First-principles data

Compound	Space group	System	experiment	Method	Remark	Result
TaMn2B4	Immm, no. 71	-	-	r2SCAN meta-GGA	-	bulk modulus 262 GPa
Pd7Te	Fm-3m, no. 225	-	-	r²SCAN+rVV10	-	volume 15.5 Å³ per atom
CaO	P6_3/mmc, no. 194	-	-	r²SCAN+rVV10	-	net moment 0.00 μB per atom
AgZn2GaS4	I-42m, no. 121	-	-	r2SCAN meta-GGA	-	lattice thermal conductivity in its best direction at 300 K by the Boltzmann equation in r2SCAN 5.08 W/(m K)
MgZrN2	R-3m	temperature: 300	-	HSE06 hybrid DFT	-	lattice thermal conductivity in its best direction at 300 K by the Boltzmann equation in HSE06 19.41 W/(m K); mean lattice thermal conductivity with one isotope of each element at 300 K by the Boltzmann equation in HSE06 17.17 W/(m K); share of the heat-carrying phonons' scattering that is by four-phonon collisions at 300 K by the Boltzmann equation in HSE06 5.8 %; free path beyond which half of the heat is carried at 300 K by the Boltzmann equation in HSE06 35.5 nm; lattice thermal conductivity along a at 300 K by the Boltzmann equation in HSE06 19.41 W/(m K); lattice thermal conductivity along b at 300 K by the Boltzmann equation in HSE06 19.41 W/(m K)
SrNb2O4	Pbcm	-	-	the Bethe-Salpeter equation for an X-ray absorption spectrum (on r²SCAN's bands)	at one of O's 3 sites	cross-section at the first peak of the O K edge by the Bethe-Salpeter equation 2.66 Mb
Li2Sm2Si3	Cmcm	-	-	r2SCAN meta-GGA	-	reflectance at 58.4 nm by TDDFT 0.50 %; reflectance at 30.4 nm by TDDFT 0.75 %; depth of absorption at 58.4 nm by TDDFT 63.7 nm; depth of absorption at 30.4 nm by TDDFT 34.4 nm; depth of absorption at 30.4 nm over that at 58.4 nm 0.54
ordered CdTe0.5Se0.5	R3m, no. 160	-	-	strained cells' stresses (r²SCAN+rVV10)	-	longitudinal modulus, as AMSET was given it 66 GPa
Ba2Ca(BO3)2	C2/m, no. 12	-	volume = 13.76 Å³/atom (diffraction)	r2SCAN meta-GGA	-	volume 13.8 Å³ per atom
SrAlRuO5	C2/c, no. 15	-	-	r2SCAN meta-GGA	-	volume 12.6 Å³ per atom
TlLaSe2	R-3m, no. 166	-	-	r²SCAN+rVV10	-	theoretical band gap 1.85 eV
Ac3InS6	Cmc2_1, no. 36	-	-	perturbation theory (r²SCAN)	-	electronic permittivity, as AMSET was given it 5.2